Simulation summary

Calculations on gamma-Ge3N4 [Fd-3m] with r2SCANh yield an average volume per atom of 10 Å³/atom. Calculations on Hg₇InS₆Cl₅ [P1̄] with B3LYP (remark: it relaxed far from the starting structure) yield a heat of formation of -0.5 eV per atom. Measurements on CaMgSiO4 (Pnma) find a formation enthalpy of -2262.7 kJ/mol (monticellite, 298.15 K). With vdW-DF-cx, we obtain for monticellite (calcium magnesium orthosilicate) [Pnma] a heat of formation of -3.1 eV per atom. With rev-vdW-DF2, we obtain for Hf2Au [I4/mmm] a heat of formation of -0.5 eV per atom. As measured, Y2Fe14B (P42/mnm) has a = 8.76, c = 12 Å. Calculations on Y2Fe14B [P42/mnm] with GGA-PBEsol yield a lattice parameter along the a axis of 8.488 Å and a lattice constant c of 11.704 Å. When MgTa2O6 (P42/mnm) is measured, the volume is 11.38 Å³/atom (diffraction). With r2SCAN+D3, we obtain for magnesium tantalate [P4₂/mnm] an average volume per atom of 11 Å³/atom. Experiment gives Cs2ZnSn3Se8 (P212121) a volume of 32.44 Å³/atom (293 K, diffraction). Calculations on Cs₂ZnSn₃Se₈ [P2₁2₁2₁] with HSEsol yield an average volume per atom of 33 Å³/atom. Experiment gives PrRu4P12 (Im-3) a = 8.042 Å (filled skutterudite, 300 K, synchrotron diffraction). With vdW-DF-cx, we obtain for PrRu4P12 [Im-3] a lattice parameter along the a axis of 8.054 Å. In experiments on Mn2B (I4/mcm), a = 5.15, c = 4.21 Å (CuAl2 type (C16)). Calculations on tetragonal Mn2B [I4/mcm] with optB88-vdW yield a lattice parameter along the a axis of 5.062 Å and a lattice constant c of 4.143 Å. As measured, BeAl2O4 (Pnma) has a static permittivity of 8.93 (chrysoberyl). With revPBE, we obtain for BeAl2O4 [Pnma] an ε(0) of 10. With DFT-LDA, we obtain for Cs₂CuNbSe₄ [Fddd] a heat of formation of -1.0 eV per atom. With HLE17, we obtain for iron phosphorus trisulfide [C2/m] (on the r2SCAN+rVV10 structure) a calculated smallest valence-to-conduction band separation at the same k-point of 1.10 eV. When K3SmGa3B12S12I (P6322) is measured, the optical gap is 2.35 eV (diffuse reflectance). Calculations on K₃SmGa₃B₁₂S₁₂I [P6₃22] with HSE06, corrected for spin-orbit coupling (remark: 4f levels left out) yield a calculated smallest valence-to-conduction band separation at the same k-point of 3.41 eV. Calculations on BaGd₂ZnO₅ [Pnma] with r2SCANh yield a μ_spin(Gd) of 6.89 Bohr magnetons. Measurements on Tl2SnS3 (C2/m) find a volume of 27.15 Å³/atom (diffraction). Calculations on Tl₂SnS₃ [C2/m] with revPBE+D3 (remark: D3 may have made this false) yield an average volume per atom of 29 Å³/atom. Experiment gives AlAs (F-43m) a formation enthalpy of -116.3 kJ/mol (298.15 K). Calculations on zinc-blende aluminum arsenide [F4̄3m] with MACE-MPA-0 (a learned potential that was trained on PBE), at its own relaxed structure and not DFT's yield a heat of formation of -0.5 eV per atom.